TaCo4Cu in F-43m; r2SCAN meta-GGA; cell length a: 6.616 Å
Ta₃W₃C₂N₄ in P3m1, P_N center (site 3 of 4), 1 of 16 replaced; r2SCAN meta-GGA; cell length a: 2.940 Å; lattice parameter c: 17.25 Å; ⟨dNN⟩ (dopant site, 6-fold coordination): 2.318 Å; ΔV/V (per-atom volumes): 1.926 %
WNi₁₄Ga in P4/mmm; r2SCAN meta-GGA; cell length a: 4.998 Å; lattice parameter c: 7.005 Å
ordered MoSe₀.₅Te₁.₅ in Cm; r²SCAN+rVV10; cell length a: 28.64 Å; b: 3.480 Å; lattice parameter c: 6.026 Å; crystallographic density Dx: 7.388 g/cm³; nearest-neighbor distance averaged over all atoms: 2.627 Å; β (conventional cell): 101.9 deg
low-pressure Mg₃BN₃, Se_Mg center (3-fold site), 1 of 24 replaced; r2SCAN meta-GGA; cell length a: 3.533 Å; lattice parameter c: 16.18 Å; ⟨dNN⟩ (dopant site, 3-fold coordination): 2.134 Å; ΔV/V (per-atom volumes): 0.975 %
YPtAg₂ in I4/mmm, In_Ag center, 1 of 18 replaced; r2SCAN meta-GGA; cell length a: 4.080 Å; lattice parameter c: 9.133 Å; ⟨dNN⟩ (dopant site, 12-fold coordination): 3.021 Å; ΔV/V (per-atom volumes): 0.900 %
AgCl in R3m, Se_Cl center (site 2 of 4), 1 of 16 replaced; r2SCAN meta-GGA; cell length a: 4.108 Å; lattice parameter c: 42.00 Å; ⟨dNN⟩ (dopant site, 4-fold coordination): 2.533 Å; ΔV/V (per-atom volumes): -4.702 %
Cu5ZnO8 in I-4m2, Cd substituting for Cu (4-fold site), 1 in 10; DFT (PBEsol); cell length a: 5.879 Å; lattice parameter c: 8.365 Å; ⟨dNN⟩ (dopant site, 4-fold coordination): 2.116 Å; ΔV/V (per-atom volumes): 3.502 %
half-Heusler ZrIrAs in F4̄3m; r2SCAN meta-GGA; cell length a: 6.124 Å; crystallographic density Dx: 10.37 g/cm³; nearest-neighbor distance averaged over all atoms: 2.652 Å; shortest interatomic distance: 2.652 Å
L12 FePt3 in Pm-3m, Sc substituting for Pt, 4.17% Sc; r2SCAN meta-GGA (remark: not the ground state); cell length a: 3.899 Å; ⟨dNN⟩ (dopant site, 12-fold coordination): 2.777 Å; ΔV/V (per-atom volumes): 0.644 %
TiAl3-type VPt₃, As_Pt center (site 2 of 2), 1 of 24 replaced; r2SCAN meta-GGA; cell length a: 3.854 Å; lattice parameter c: 7.971 Å; ⟨dNN⟩ (dopant site, 12-fold coordination): 2.769 Å; ΔV/V (per-atom volumes): 0.531 %
MnGaGe in P4/nmm, Ag_Mn center, 1 of 8 replaced; r2SCAN meta-GGA; cell length a: 4.092 Å; lattice parameter c: 5.888 Å; ⟨dNN⟩ (dopant site, 12-fold coordination): 2.776 Å
Sc₂In₃GaN₆ in C2/m; r2SCAN meta-GGA; cell length a: 10.11 Å; b: 4.557 Å; lattice parameter c: 6.433 Å
CaRh₃Ge₂ in P6/mmm; r2SCAN meta-GGA; cell length a: 5.637 Å; lattice parameter c: 3.716 Å; crystallographic density Dx: 8.023 g/cm³; nearest-neighbor distance averaged over all atoms: 2.601 Å; average distance d_avg from Ca to the 20 nearest atoms: 3.373 Å
MoP in P3m1, Gd_Mo center, 1 of 18 replaced; DFT (PBEsol); cell length a: 3.234 Å; lattice parameter c: 3.195 Å; ⟨dNN⟩ (dopant site, 6-fold coordination): 2.573 Å; ΔV/V (per-atom volumes): 2.409 %
BiF3 in Cmcm; r2SCAN meta-GGA; cell length a: 3.818 Å; b: 7.867 Å; lattice parameter c: 7.248 Å; crystallographic density Dx: 8.115 g/cm³; nearest-neighbor distance averaged over all atoms: 2.305 Å; shortest interatomic distance: 2.214 Å [measured: BiF3 (phase not stated): density = 8.25 g/cm³ (293 K)]
Ti2Br5I in Amm2; r²SCAN+D3(BJ); cell length a: 6.030 Å; b: 11.46 Å; lattice parameter c: 6.871 Å; crystallographic density Dx: 4.352 g/cm³; nearest-neighbor distance averaged over all atoms: 2.579 Å; average distance d_avg from Ti to the 7 nearest atoms: 2.618 Å
Mn₄FeNi₁₅ in P4/mmm, Co_Ni center (site 4 of 6), doped with 6.67% cobalt; DFT (PBEsol); cell length a: 3.492 Å; lattice parameter c: 17.56 Å; ⟨dNN⟩ (dopant site, 12-fold coordination): 2.470 Å; ΔV/V (per-atom volumes): -0.340 %
Y₂C₃N₆ in R3̄c, Bi_Y center, 1 of 8 replaced; r2SCAN meta-GGA; cell length a: 6.486 Å; lattice parameter c: 29.75 Å; ⟨dNN⟩ (dopant site, 6-fold coordination): 2.440 Å; ΔV/V (per-atom volumes): 1.104 %
Ta₃Al₂C in P4₁32, Ga_Al center, 1 of 8 replaced; r2SCAN meta-GGA; cell length a: 7.058 Å; ⟨dNN⟩ (dopant site, 12-fold coordination): 2.867 Å; ΔV/V (per-atom volumes): -0.214 %
Co₂Hf₃Ge₄ in C2/m; DFT (PBEsol); cell length a: 9.968 Å; b: 3.969 Å; lattice parameter c: 7.577 Å; crystallographic density Dx: 11.10 g/cm³; nearest-neighbor distance averaged over all atoms: 2.432 Å; β (conventional cell): 109.6 deg
ordered In₀.₅Al₀.₅As₀.₆₂₅Sb₀.₃₇₅ in Cm, Si_Al center (site 1 of 4), doped with 25% silicon; r2SCAN meta-GGA; cell length a: 27.65 Å; b: 4.426 Å; lattice parameter c: 7.293 Å; ⟨dNN⟩ (dopant site, 4-fold coordination): 2.478 Å; ΔV/V (per-atom volumes): -0.321 %
V₅RhPt₄ in P4/mmm, Zn_Pt center (site 1 of 2), doped with 12.5% zinc; r2SCAN meta-GGA; cell length a: 2.688 Å; lattice parameter c: 19.17 Å; ⟨dNN⟩ (dopant site, 12-fold coordination): 2.705 Å; ΔV/V (per-atom volumes): -0.237 %
pyrite-type RuO₂, Ca_Ru center, 1 of 8 replaced; r2SCAN meta-GGA; cell length a: 4.912 Å; ⟨dNN⟩ (dopant site, 6-fold coordination): 2.250 Å; ΔV/V (per-atom volumes): 4.549 %
InAl3P2Sb2 in Cmm2; HSE06 hybrid DFT; cell length a: 8.321 Å; b: 8.382 Å; lattice parameter c: 5.928 Å
Zr₂AlN MAX phase; r2SCAN meta-GGA; cell length a: 3.241 Å; lattice parameter c: 14.42 Å; crystallographic density Dx: 5.656 g/cm³; nearest-neighbor distance averaged over all atoms: 2.447 Å; average distance d_avg from Al to the 12 nearest atoms: 3.112 Å
PtNi₂B in Cmcm; r2SCAN meta-GGA; cell length a: 2.836 Å; b: 8.363 Å; lattice parameter c: 7.041 Å; crystallographic density Dx: 12.86 g/cm³; nearest-neighbor distance averaged over all atoms: 2.065 Å; shortest interatomic distance: 2.016 Å
LaIrPdAs₂ in P4/nmm, Zr_La center, 1 of 8 replaced; r2SCAN meta-GGA; cell length a: 4.403 Å; lattice parameter c: 9.812 Å; ⟨dNN⟩ (dopant site, 18-fold coordination): 3.318 Å; ΔV/V (per-atom volumes): -1.134 %
Co₂AsTe₂, two-dimensional structure; r2SCAN meta-GGA; cell length a: 3.618 Å; thickness d from the bottommost to the topmost atom: 5.282 Å
VMoO5 in P4/n; DFT (PBEsol); cell length a: 6.576 Å [measured: a = 6.608 Å]
K₂PdH₆ in Fm3̄m; HSE06 hybrid DFT; cell length a: 8.193 Å; crystallographic density Dx: 2.303 g/cm³; nearest-neighbor distance averaged over all atoms: 1.913 Å; average distance d_avg from K to the 12 nearest atoms: 2.928 Å
chalcopyrite CdSiAs2 in I-42d; r2SCAN meta-GGA; cell length a: 5.924 Å; lattice parameter c: 10.93 Å [measured: a = 5.884, c = 10.882 Å (chalcopyrite, 298 K)]